DFT results

| formula | space group | case | theory | average volume per atom [Å³ per atom] | experiment |
|---|---|---|---|---|---|
| In2 O5 P1 | P-1 | - | DFT-r2SCAN | 12.6 | volume 12.28 Å³/atom (diffraction) |
| KHgBr3 | C2/c | - | r2SCAN+rVV10 | 33.9 | - |
| Co1 Ga2 Zr6 | P-62m | - | DFT-r2SCAN | 19.8 | - |
| Cr1 O48 Sc7 Sr16 W8 | P-1 | - | r2SCAN+U | 12.9 | - |
| antifluorite Mg2C | - | - | DFT-r2SCAN | 13.3 | - |
| Ce1 Ge1 K1 Se4 | P2_1 | - | DFT-r2SCAN | 30.2 | - |
| Cu1 Sb2 Ti5 | I4/mcm | - | DFT-r2SCAN | 17.4 | - |
| N2 Sr1 Zr1 | R-3m | - | DFT-r2SCAN | 14.6 | - |
| Al2 C2 Cr3 Ti1 | P3m1 | - | DFT-r2SCAN | 11.9 | - |
| Fe3 Sn1 | Pm-3m | - | DFT-r2SCAN | 14.0 | Fe3 Sn1 (P63/mmc): volume 13.98 Å³/atom (diffraction) |
| Ba1 O13 Ti6 | P-1 | - | DFT-r2SCAN | 11.5 | volume 11.44 Å³/atom (diffraction) |
| La6 N1 Pt2 | P2_1/c | - | DFT-r2SCAN | 28.5 | - |
| La2 Ru1 | Pnma | - | DFT-r2SCAN | 27.9 | - |
| LaVO4 | P21/c | - | DFT-HSE06 | 13.9 | volume 13.91 Å³/atom (diffraction) |
| AlO | Pnnm | - | DFT-r2SCAN | 14.4 | - |
| Mo2Te3Se | P3m1 | - | r2SCAN+rVV10 | 24.3 | - |
| Ca1 Cd1 O2 | Pnma | - | DFT-r2SCAN | 13.6 | - |
| PaMnSi2 | Pnma | - | r2SCAN+rVV10 | 16.7 | - |
| Hg2WO4 | C2/c | - | r2SCAN+rVV10 | 15.9 | - |
| O8 Ti1 W2 | C2/m | - | optB86b-vdW | 13.7 | - |
| Lu3 Pd4 Si4 | Immm | no spin | r2SCAN+rVV10 | 17.5 | - |
| TaV3C2 | Imma | - | DFT-r2SCAN | 11.8 | - |
| Se1 Zr3 | P4_2/n | - | DFT-r2SCAN | 20.6 | - |
| Ag1 Cu9 | Pmmm | - | DFT-r2SCAN | 12.1 | - |